{"compound": "WMoN2", "space_group": "Pmm2", "system": "+1.5% uniaxial strain along [100], other dimensions held", "method": "LAK", "near-Fermi-level density of states (DOS, window half-width ≈ 0.2 eV) [states/eV per atom]": 0.527, "Fermi-surface average of vF [10⁵ m/s]": 5.442}
{"compound": "ordered Mg0.5Zn0.5O", "space_group": "P3m1, trigonal", "method": "WC", "calculated direct band gap [eV]": 1.800, "observed": "Mg0.5Zn0.5O (alloy, P63mc): band gap = 4.5 eV (film)"}